Simulation summary

Crystal & Symmetry & Case & Functional & Result & lab value \\
\hline
triclinic ordered ScTe0.5Se1.5 & No. 1 & -1.5% biaxial strain in the (010) plane & r²SCAN & lowest zone-center optical phonon frequency (negative if imaginary) 52.75 1/cm & - \\
trigonal Sn2BO3Br & No. 150 & - & PBEsol & lowest zone-center optical phonon frequency (negative if imaginary) 67.36 1/cm; mean high-frequency relative permittivity 5.179; lattice thermal conductivity at 300 K, averaged over x, y and z 1.184 W/m-K; κL perpendicular to c at 300 K 1.356 W/m-K; lattice thermal conductivity in the c direction at 300 K 0.839 W/m-K; isotopically pure lattice thermal conductivity κ_pure at 300 K, averaged over x, y and z 1.220 W/m-K & - \\
LaIrH6 & R-3m & -1.2% biaxial strain in the (11-20) plane & r²SCAN & lowest zone-center optical phonon frequency (negative if imaginary) 73.45 1/cm; mean high-frequency relative permittivity 6.233; directionally averaged long-wavelength refractive index 2.497 & - \\
monoclinic PbCdSn2Se4 & No. 10 & +1.6% biaxial strain in the (001) plane, other dimensions held & PET-OMAD-S (machine-learned potential) & lowest zone-center optical phonon frequency (negative if imaginary) 27.38 1/cm & - \\
triclinic AsOF & No. 2 & at 4 GPa & r²SCAN+D3(BJ) & lowest zone-center optical phonon frequency (negative if imaginary) -263.4 1/cm & - \\
zinc-blende aluminum arsenide & No. 216 & +0.75% biaxial strain in the (110) plane & r²SCAN & lowest zone-center optical phonon frequency (negative if imaginary) 351.1 1/cm; lattice thermal conductivity at 300 K, averaged over x, y and z 98.91 W/m-K; isotopically pure lattice thermal conductivity κ_pure at 300 K, averaged over x, y and z 98.91 W/m-K & unstrained AlAs (F-43m): thermal conductivity = 91 W/(m K) (300 K, handbook value) \\
monoclinic titanium orthosilicate (TiSiO4) & No. 13 & - & PBEsol & lowest zone-center optical phonon frequency (negative if imaginary) 179.2 1/cm; mean high-frequency relative permittivity 5.775; lattice thermal conductivity at 300 K, averaged over x, y and z 10.10 W/m-K; isotopically pure lattice thermal conductivity κ_pure at 300 K, averaged over x, y and z 10.15 W/m-K; directionally averaged long-wavelength refractive index 2.403 & - \\
orthorhombic Au2Pt & No. 71 & on the lattice of Rh2Pt & MACE-MPA-0 (machine-learned potential) & lowest zone-center optical phonon frequency (negative if imaginary) 112.7 1/cm & - \\
tetragonal Rb2SCl4IBr & No. 79 & on the lattice of K2SCl4IBr & r²SCAN & lowest zone-center optical phonon frequency (negative if imaginary) 17.65 1/cm; mean high-frequency relative permittivity 4.223; directionally averaged long-wavelength refractive index 2.055 & - \\
orthorhombic K2CaH3F & No. 71 & -1% biaxial strain in the (001) plane & PBEsol & lowest zone-center optical phonon frequency (negative if imaginary) 65.99 1/cm & - \\
tetragonal In2SnS & No. 122 & -1.5% biaxial strain in the (001) plane & LDA & lowest zone-center optical phonon frequency (negative if imaginary) 36.76 1/cm & - \\
tetragonal La2AlCd & No. 123 & on the lattice of La2InCd & PBEsol & lowest zone-center optical phonon frequency (negative if imaginary) 72.13 1/cm & - \\
rhombohedral ordered In0.5Al0.5Sb & No. 160 & +1.6% uniaxial strain along [11-20] & LDA & lowest zone-center optical phonon frequency (negative if imaginary) 29.76 1/cm & - \\
orthorhombic Ta2NbAsSb2 & No. 38 & - & PBEsol & lowest zone-center optical phonon frequency (negative if imaginary) 97.64 1/cm & - \\
rhombohedral InAl4SbAs4 & No. 160 & +1% biaxial strain in the (11-20) plane & HSE06 & lowest zone-center optical phonon frequency (negative if imaginary) 40.63 1/cm & - \\
hexagonal Sn5C & No. 187 & - & r²SCAN & lowest zone-center optical phonon frequency (negative if imaginary) 21.96 1/cm & - \\
PtAgCu3 & R3m & on the lattice of NiAgCu3 & MACE-MPA-0 (machine-learned potential) & lowest zone-center optical phonon frequency (negative if imaginary) 51.48 1/cm & - \\
rhombohedral Y2In2GaN5 & No. 166 & -2.25% biaxial strain in the (10-10) plane, other dimensions held & CHGNet 0.3.0 (machine-learned potential) & lowest zone-center optical phonon frequency (negative if imaginary) -131.0 1/cm & - \\
C54 RuAl2 & - & +0.75% uniaxial strain along [010] & LDA & lowest zone-center optical phonon frequency (negative if imaginary) 135.5 1/cm & - \\
TlHCl & I4/mmm & - & PET-MAD-S 1.6 (machine-learned potential) & lowest zone-center optical phonon frequency (negative if imaginary) 26.11 1/cm & - \\
monoclinic SnBr2I2 & No. 15 & - & LDA & lowest zone-center optical phonon frequency (negative if imaginary) 20.04 1/cm & - \\
rhombohedral ordered Ge0.7Si0.3 & No. 160 & - & r²SCAN & lowest zone-center optical phonon frequency (negative if imaginary) 55.05 1/cm & - \\
rhombohedral ScBN2 & No. 160 & - & MACE-MPA-0 (machine-learned potential) & lowest zone-center optical phonon frequency (negative if imaginary) -133.5 1/cm & - \\
tetragonal Sn3Se2 & No. 139 & - & rVV10 & lowest zone-center optical phonon frequency (negative if imaginary) 14.91 1/cm & - \\